{"formula": "GeHfNb3Si3", "sg": "Pm", "case": "+1% uniaxial strain along [010]", "xc": "GGA-PBEsol", "density of states within about 0.2 eV of the Fermi level [states/eV per atom]": 0.555, "energy relative to the unstrained cell [meV/atom]": 0.872, "uniaxial stress, positive in tension [GPa]": 1.642}
{"formula": "CGeO6Pb", "sg": "P2", "case": "at 7.5 GPa", "xc": "GGA-PBE", "remark": "doubtful", "calculated band gap [eV]": 0.89}
{"formula": "NiAl", "sg": "R-3m", "case": "-0.8% biaxial strain in the (0001) plane", "xc": "EAM (force field)", "remark": "without LO-TO splitting", "highest zone-center phonon frequency [cm⁻¹]": 374}
{"formula": "body-centered cubic Ti", "xc": "revTPSS", "volume [Å³ per atom]": 16.6, "expt.": "volume 17.68 Å³/atom (298 K, diffraction)"}
{"formula": "T-La2CuO4", "sg": "I4/mmm", "case": "+3.6% biaxial strain in the (110) plane", "xc": "GGA-PBEsol", "strain normal to the (110) plane [%]": -3.384}
{"formula": "MgGeN2", "sg": "P-6m2", "xc": "MS2", "remark": "doubtful", "density of states within about 0.2 eV of the Fermi level [states/eV per atom]": 0.068}
{"formula": "ordered SnS0.2Se0.2Te0.6", "sg": "I4mm", "xc": "PET-OMAD-S (machine-learned potential)", "lowest optical phonon at the zone centre (negative if imaginary) [cm⁻¹]": -86.39}
{"formula": "GeSi5", "sg": "P3m1", "case": "-2% uniaxial strain along [0001]", "xc": "Tersoff (force field)", "energy relative to the unstrained cell [meV/atom]": 4.308, "uniaxial stress, positive in tension [GPa]": -3.366}
{"formula": "AlCo", "sg": "Pm-3m", "case": "on the lattice of RuAl", "xc": "GGA-PBEsol", "density of states within about 0.2 eV of the Fermi level [states/eV per atom]": 0.584, "mean Fermi velocity [10⁵ m/s]": 2.716, "largest spin moment on one atom [μB]": 0.000}
{"formula": "O7Sc3Ta", "sg": "C2221", "xc": "GGA-PBE", "hole mass (harmonic mean over directions) [m_e]": 1.979}
{"formula": "Mg2O3Zn", "sg": "C2/m", "case": "-3% biaxial strain in the (001) plane, other dimensions held", "xc": "GGA-PBEsol", "calculated band gap [eV]": 3.05}
{"formula": "Hf2O6Zr", "sg": "P-3m1", "xc": "r²SCAN", "lattice constant a [Å]": 3.573, "lattice constant c [Å]": 8.752, "density [g/cm³]": 9.339, "mean distance to the nearest neighbour [Å]": 2.178}
{"formula": "Tl2As2HfS6", "sg": "P-3", "xc": "PW91", "formation energy [eV per atom]": -0.64}
{"formula": "Hg6S2Se3Te", "sg": "P3m1", "case": "-2% biaxial strain in the (0001) plane", "xc": "Stillinger-Weber (force field)", "energy relative to the unstrained cell [meV/atom]": 5.939, "mean in-plane stress, positive in tension [GPa]": -1.734}
{"formula": "Ni2OS", "sg": "P4/mmm", "xc": "PET-MAD-S 1.6 (machine-learned potential)", "bulk modulus [GPa]": 166}
{"formula": "NaP", "sg": "P4/mmm", "xc": "GGA-PBEsol", "volume [Å³ per atom]": 17.0, "expt.": "NaP (P212121): volume 21.60 Å³/atom (diffraction)"}
{"formula": "BiFe2O6Ti", "sg": "R3", "case": "+2% biaxial strain in the (0001) plane", "xc": "GGA-PBEsol", "strain normal to the (0001) plane [%]": -2.477}
{"formula": "C2SiTi2V", "sg": "P63mc", "xc": "GGA-PBE", "volume [Å³ per atom]": 11.5}
{"formula": "InNbS2", "sg": "P-6m2", "xc": "r²SCAN", "remark": "doubtful: it includes the strain energy of another functional's geometry", "formation energy [eV per atom]": -1.07}
{"formula": "Mg3Zn3As4", "sg": "P-42m", "xc": "r²SCAN", "hole mass (harmonic mean over directions) [m_e]": 0.189}
{"formula": "K2WO4", "sg": "C2/m", "xc": "GGA-PBEsol", "shortest distance from O to its first shell of neighbours [Å]": 1.784, "longest distance from O to its first shell of neighbours [Å]": 1.786}
{"formula": "Al4Ni15V", "sg": "P4/mmm", "xc": "GGA-PBE", "formation energy [eV per atom]": -0.41}
{"formula": "Co2HfSi2", "sg": "I4/mmm", "case": "+1.2% biaxial strain in the (001) plane", "xc": "GGA-PBEsol", "strain normal to the (001) plane [%]": -0.987}
{"formula": "MgRuSn4", "sg": "I4/mcm", "case": "+2.4% biaxial strain in the (001) plane, other dimensions held", "xc": "PET-OMat-S (machine-learned potential)", "energy relative to the unstrained cell [meV/atom]": 13.44, "mean in-plane stress, positive in tension [GPa]": 3.797}
{"formula": "SiGe", "sg": "Cm", "case": "+3% uniaxial strain along [100]", "xc": "GGA-PBEsol", "volume [Å³ per atom]": 22.2}
{"formula": "As2MnNb", "sg": "P-3m1", "xc": "PET-OMat-S (machine-learned potential)", "bulk modulus [GPa]": 102}
{"formula": "HfN3Zr2", "sg": "P21/m", "xc": "PBE+rVV10L", "calculated band gap [eV]": 0.00}
{"formula": "B2Mo5Si", "sg": "I4/mcm", "xc": "WC", "density of states within about 0.4 eV of the Fermi level [states/eV per atom]": 0.616}
{"formula": "La2VRuO6", "sg": "P4/mmm", "xc": "DFT-LDA", "remark": "not the ground state; doubtful", "volume [Å³ per atom]": 11.5}
{"formula": "Pb2BiTaO6", "sg": "Amm2", "xc": "HSE06@PBE", "remark": "doubtful: the step to a band edge, which was taken from another method's bands, may not hold here", "calculated smallest direct gap [eV]": 2.800}
{"formula": "Se2W", "case": "atomically thin sheet, +2% biaxial strain in its plane", "xc": "GGA-PBEsol", "calculated smallest direct gap [eV]": 1.436}
{"formula": "antifluorite Li2Te", "sg": "Fm-3m", "case": "at 2 GPa", "xc": "GGA-PBEsol", "remark": "without LO-TO splitting", "highest zone-center phonon frequency [cm⁻¹]": 332}